Computed values

MnFe6Co (space group I4/mmm) by DFT-LDA -> density of states within about 0.4 eV of the Fermi level 1.203 states/eV per atom, spin polarisation near the Fermi level 23.11 %, largest spin moment on one atom 2.162 μB
willemite-II Si3N4 (space group I-43d) by GGA-PBEsol -> volume 9.6 Å³/atom; vs measured: Si3N4 (P63/m): volume 10.40 Å³/atom (295 K, diffraction)
KLaO6Zr2 (space group Fm-3m) by r²SCAN (remark: doubtful) -> hole mass (harmonic mean over directions) 1.386 m_e
F6MgPb2 (space group P-3m1) by SevenNet-0 (machine-learned potential) -> volume 15.5 Å³/atom
ordered SrZr0.5Ti0.5O3 (space group P4/mmm) by TPSS -> theoretical smallest direct gap 2.540 eV
ScCu2InO4 (space group P2/m) by revPBE -> volume 14.1 Å³/atom
O2Te (space group P4_32_12), biaxially strained by -0.8% in the (001) plane by PET-OMat-S (machine-learned potential) -> volume 15.5 Å³/atom; vs measured: unstrained O2Te (P41212): volume 14.70 Å³/atom (diffraction)
Ag2KPS4 (space group I-42m), (100) plane strained biaxially by +3%, remaining dimensions unchanged by B3LYP -> theoretical band gap 2.53 eV; vs measured: unstrained Ag2KPS4 (I-42m): band gap 2.92 eV (powder, optical absorption edge)
ZrN (space group P63/mmc), -1.5% biaxial strain in the (0001) plane by PET-OMat-S (machine-learned potential) -> lowest optical phonon at the zone centre (negative if imaginary) 170.8 cm⁻¹
ordered In0.75Ga0.25N (space group P6_3mc), biaxially strained by +2% in the (10-10) plane by MACE-MPA-0 (machine-learned potential) -> energy relative to the unstrained cell 8.083 meV/atom, mean in-plane stress, positive in tension 4.276 GPa
ScCo4Si (space group P-6m2), +1.2% biaxial strain in the (0001) plane by GGA-PBE -> volume 13.2 Å³/atom
Au4Cr (space group I4/m), spins antiparallel between neighbouring (110) planes by GGA-PBE -> net magnetic moment 0.00 μB/atom
Ge3Si11 (space group Imm2) by r²SCAN+rVV10 -> theoretical band gap 0.63 eV
Ge3Si5 (space group Cm) by Tersoff (force field) -> volume 21.0 Å³/atom
AsB4N3 (space group Pmm2) by PBE+D3(BJ) -> formation energy -0.22 eV/atom
Li3La (space group P4/mmm) by PET-OMAD-S (machine-learned potential) -> volume 26.9 Å³/atom
Si2CGe (space group P-4m2), +1% biaxial strain in the (001) plane by PBE+D3(BJ) -> volume 15.1 Å³/atom
TaTe2 (space group P63/mmc) by r²SCAN+rVV10 -> density of states within about 0.2 eV of the Fermi level 0.843 states/eV per atom
TiSiO4 (space group P21/c) by PET-OMat-S (machine-learned potential) -> volume 9.3 Å³/atom
39R-CSi, uniaxial [0001] strain of +2.25% by GFN1-xTB (tight binding) -> mean electron effective mass 0.64 m_e; vs measured: unstrained CSi (alpha, wurtzite, P63mc): electron mass 0.6 m_e (300 K)
gamma-N4Sn3 by SCAN (remark: doubtful: it includes the strain energy of another functional's geometry) -> formation energy 0.14 eV/atom
CoRh7Ru6 (space group P3m1) by MACE-MPA-0 (machine-learned potential) -> formation energy 0.04 eV/atom
ordered In0.75Ga0.25Te0.5Se0.5 (space group P3m1), uniaxial [1-100] strain of -4.5% by HSE03 -> theoretical band gap 0.92 eV
Gd3Y2Zn2 (space group P6_3/mmc) by PBE+U -> theoretical gap between filled and empty bands at the mesh's k-points, which can be wider than the band gap (0 if under 0.1 eV) 0.00 eV